First-principles data

| Compound | Space group | System | Theory | Mean atomic volume [Å^3/atom] | lab value |
|---|---|---|---|---|---|
| β-NiZn | Pm-3m | - | vdW-DF-cx | 11 | volume = 12.30 Å³/atom (diffraction) |
| rock salt yttrium phosphide | Fm-3m, No. 225 | - | DFT (r2SCAN) | 23 | volume = 22.57 Å³/atom (diffraction) |
| O<sub>8</sub>Si<sub>3</sub>Sn | C2, No. 5 | - | DFT (PBEsol) | 16 | - |
| B1 lanthanum antimonide | - | at 1 GPa | DFT (r2SCAN) | 35 | LaSb (Fm-3m) at ambient pressure: volume = 33.93 Å³/atom (diffraction) |